Computed values

compound	symmetry	system	experimental value	theory	result
cubic Ni2ZnCu	Fm-3m	-	-	DFT (PBEsol)	calculated density 9.177 g/cm3; ⟨dNN⟩ 2.437 angstrom; unit-cell parameter a 5.628 angstrom; avg. NN distance at the Cu site (8 neighbors) 2.437 angstrom
tetragonal GeO2	I4_1/amd	-	GeO2 (phase not stated): density = 4.228 g/cm³ (298 K)	DFT (PBEsol)	calculated density 5.518 g/cm3; ⟨dNN⟩ 1.875 angstrom; unit-cell parameter a 3.722 angstrom; cell length c 9.093 angstrom; closest interatomic contact involving germanium 1.875 angstrom
tetragonal CdAlInTe4	I-4	-	-	DFT (PBEsol)	calculated density 5.521 g/cm3; ⟨dNN⟩ 2.690 angstrom; unit-cell parameter a 6.130 angstrom; cell length c 12.24 angstrom; avg. NN distance at the In site (4 neighbors) 2.816 angstrom
rhombohedral VNbCN	R3m	-	-	DFT (PBEsol)	calculated density 7.208 g/cm3; ⟨dNN⟩ 2.098 angstrom; unit-cell parameter a 3.032 angstrom; cell length c 14.75 angstrom; avg. NN distance at the V site (6 neighbors) 2.104 angstrom
orthorhombic ScNiZn	Cmcm	-	-	DFT (PBEsol)	calculated density 6.258 g/cm3; ⟨dNN⟩ 2.540 angstrom; unit-cell parameter a 4.019 angstrom; lattice constant b 8.826 angstrom; cell length c 5.058 angstrom; avg. NN distance at the Ni site (11 neighbors) 2.678 angstrom
rhombohedral AgGaOSe	R3m	-	-	DFT-LDA	calculated density 7.664 g/cm3; ⟨dNN⟩ 2.344 angstrom; unit-cell parameter a 3.286 angstrom; cell length c 18.94 angstrom; avg. NN distance at the Se site (6 neighbors) 2.626 angstrom
bcc W	-	-	density = 19.3 g/cm³ (bulk), a = 3.16 Å (powder, Debye-Scherrer X-ray diffraction)	DFT (PBE)	calculated density 18.93 g/cm3; ⟨dNN⟩ 2.756 angstrom; unit-cell parameter a 3.183 angstrom; avg. NN distance at the W site (8 neighbors) 2.756 angstrom
diamond-cubic Ge	Fd-3m	-	density = 5.3 g/cm³, a = 5.65 Å (single crystal, 300 K)	DFT (PBEsol)	calculated density 5.267 g/cm3; ⟨dNN⟩ 2.459 angstrom; unit-cell parameter a 5.679 angstrom; avg. NN distance at the Ge site (4 neighbors) 2.459 angstrom
perovskite LaTiO3	Pnma	-	a = 5.619, b = 7.916, c = 5.637 Å (290 K, X-ray diffraction, on the paper's own axes)	DFT (PBEsol)	calculated density 6.473 g/cm3; ⟨dNN⟩ 2.087 angstrom; unit-cell parameter a 5.585 angstrom; lattice constant b 7.826 angstrom; cell length c 5.511 angstrom; avg. NN distance at the Ti site (6 neighbors) 1.998 angstrom
trigonal CaMg2Sb2	P-3m1	-	density = 3.95 g/cm³ (Al2CaSi2 type, direct density measurement), a = 4.66, c = 7.58 Å (CaAl2Si2 type, trigonal, literature diffraction)	DFT (PBEsol)	calculated density 3.960 g/cm3; ⟨dNN⟩ 2.920 angstrom; unit-cell parameter a 4.642 angstrom; cell length c 7.463 angstrom; avg. NN distance at the Sb site (7 neighbors) 3.018 angstrom
CdI2-type MgBr2	P-3m1	-	density = 3720 kg/m³, or 3.72 g/cm³ (298 K), a = 3.841 Å (CdI2 type)	PBE+D3(BJ)	calculated density 3.858 g/cm3; ⟨dNN⟩ 2.672 angstrom; unit-cell parameter a 3.818 angstrom; cell length c 6.278 angstrom; avg. NN distance at the Br site (3 neighbors) 2.672 angstrom
rhombohedral Zr4S7Se	R3m	-	-	DFT (PBE)	calculated density 3.804 g/cm3; ⟨dNN⟩ 2.585 angstrom; unit-cell parameter a 7.470 angstrom; cell length c 18.11 angstrom; avg. NN distance at the Zr site (6 neighbors) 2.593 angstrom
SiSe2	Pa-3	-	SiSe2 (phase not stated): density = 3.665 g/cm³	rev-vdW-DF2	calculated density 5.201 g/cm3; ⟨dNN⟩ 2.536 angstrom; unit-cell parameter a 6.194 angstrom; closest interatomic contact involving silicon 2.536 angstrom
Sb2Sr2CaFe2O8	I4/mmm	-	-	PBE+D3(BJ)	calculated density 5.599 g/cm3; ⟨dNN⟩ 2.107 angstrom; unit-cell parameter a 3.670 angstrom; cell length c 30.75 angstrom; avg. NN distance at the Fe site (4 neighbors) 1.839 angstrom
LaAlO3	P3m1	-	LaAlO3 (pseudocubic perovskite, R-3c): density = 6.51 g/cm³ (single crystal, 298 K)	DFT (PBE)	calculated density 5.158 g/cm3; ⟨dNN⟩ 2.039 angstrom; unit-cell parameter a 3.535 angstrom; cell length c 6.363 angstrom; avg. NN distance at the Al site (4 neighbors) 1.979 angstrom
monoclinic Sc2Sb2S3Te3	Cm	-	-	DFT (PBEsol)	calculated density 5.040 g/cm3; ⟨dNN⟩ 2.684 angstrom; unit-cell parameter a 19.62 angstrom; lattice constant b 3.987 angstrom; cell length c 6.894 angstrom; angle between the a and c axes of the conventional cell 96.81 degrees
tetragonal Pb2HfTiO6	P4/mmm	-	-	DFT (PBE)	calculated density 9.091 g/cm3; ⟨dNN⟩ 2.161 angstrom; unit-cell parameter a 4.082 angstrom; cell length c 8.076 angstrom; avg. NN distance at the Hf site (6 neighbors) 2.062 angstrom
BiTaC2	R3m	-	-	PBE+D3(BJ)	calculated density 9.279 g/cm3; ⟨dNN⟩ 2.121 angstrom; unit-cell parameter a 3.463 angstrom; cell length c 21.40 angstrom; avg. NN distance at the Ta site (4 neighbors) 2.061 angstrom
tetragonal Na4BN2Cl	P4/mmm	-	-	DFT (PBEsol)	calculated density 1.336 g/cm3; ⟨dNN⟩ 2.066 angstrom; unit-cell parameter a 4.792 angstrom; cell length c 8.998 angstrom; avg. NN distance at the Na site (2 neighbors) 2.402 angstrom
Fe6Co5Mn	Pmmm	-	-	DFT (PBEsol)	calculated density 8.636 g/cm3; ⟨dNN⟩ 2.422 angstrom; unit-cell parameter a 2.786 angstrom; lattice constant b 5.614 angstrom; cell length c 8.416 angstrom; avg. NN distance at the Mn site (8 neighbors) 2.423 angstrom
BaZrS3	P63/mmc	-	-	DFT (PBEsol)	calculated density 4.434 g/cm3; ⟨dNN⟩ 2.709 angstrom; unit-cell parameter a 6.762 angstrom; cell length c 6.142 angstrom; avg. NN distance at the Zr site (6 neighbors) 2.540 angstrom
trigonal Ge2Sn9C	P3m1	-	-	DFT (PBEsol)	calculated density 5.719 g/cm3; ⟨dNN⟩ 2.610 angstrom; unit-cell parameter a 4.342 angstrom; cell length c 21.79 angstrom; mean first-shell distance at the Sn site 2.736 angstrom
tetragonal SnGeSi2N4	I-4	-	-	DFT (PBEsol)	calculated density 5.019 g/cm3; ⟨dNN⟩ 1.925 angstrom; unit-cell parameter a 5.171 angstrom; cell length c 7.510 angstrom; avg. NN distance at the Sn site (4 neighbors) 2.500 angstrom
CuCo2O4 spinel	-	-0.8% biaxial strain in the (001) plane	-	DFT (PBE)	calculated density 6.110 g/cm3; ⟨dNN⟩ 1.921 angstrom; minimum first-shell distance around O 1.913 angstrom; longest center-to-vertex distance in the O coordination polyhedron 1.965 angstrom; relative change in the (001) interplanar spacing 1.124 %
cubic AgCu2In	F-43m	-	-	DFT (PBE)	calculated density 9.088 g/cm3; ⟨dNN⟩ 2.748 angstrom; unit-cell parameter a 6.347 angstrom; avg. NN distance at the In site (8 neighbors) 2.748 angstrom
tetragonal LaTiAl2O6	P4/mmm	-	-	DFT (PBE)	calculated density 5.423 g/cm3; ⟨dNN⟩ 1.991 angstrom; unit-cell parameter a 3.739 angstrom; cell length c 7.374 angstrom; avg. NN distance at the Ti site (12 neighbors) 2.587 angstrom
cinnabar-type CdTe	-	-	CdTe (cubic, F-43m): density = 5.87 g/cm³ (300 K)	DFT (PBE)	calculated density 6.173 g/cm3; ⟨dNN⟩ 2.892 angstrom; unit-cell parameter a 4.621 angstrom; cell length c 10.48 angstrom; closest interatomic contact involving cadmium 2.892 angstrom
WMoS6	P4mm	-	-	r2SCAN meta-GGA	calculated density 3.261 g/cm3; ⟨dNN⟩ 2.209 angstrom; unit-cell parameter a 6.331 angstrom; cell length c 5.998 angstrom; mean first-shell distance at the S site 2.275 angstrom
hexagonal AlCd2InO5	P6_3/mmc	-	-	r2SCAN meta-GGA	calculated density 6.013 g/cm3; ⟨dNN⟩ 2.111 angstrom; unit-cell parameter a 3.409 angstrom; cell length c 24.51 angstrom; avg. NN distance at the Al site (6 neighbors) 2.137 angstrom
La2ScTa	Pmm2	-	-	DFT-LDA	calculated density 8.524 g/cm3; ⟨dNN⟩ 3.124 angstrom; unit-cell parameter a 3.140 angstrom; lattice constant b 5.405 angstrom; cell length c 5.781 angstrom; avg. NN distance at the Ta site (12 neighbors) 3.244 angstrom
hexagonal CaNi5	P6/mmm	-	density = 6.5 g/cm³, a = 4.96 Å (hP6)	DFT (PBEsol)	calculated density 6.995 g/cm3; ⟨dNN⟩ 2.462 angstrom; unit-cell parameter a 4.853 angstrom; cell length c 3.882 angstrom; avg. NN distance at the Ca site (18 neighbors) 3.006 angstrom
tetragonal NbRuNiSi2	I-4m2	-	-	DFT (PBE)	calculated density 7.308 g/cm3; ⟨dNN⟩ 2.426 angstrom; unit-cell parameter a 3.723 angstrom; cell length c 10.13 angstrom; avg. NN distance at the Nb site (16 neighbors) 3.009 angstrom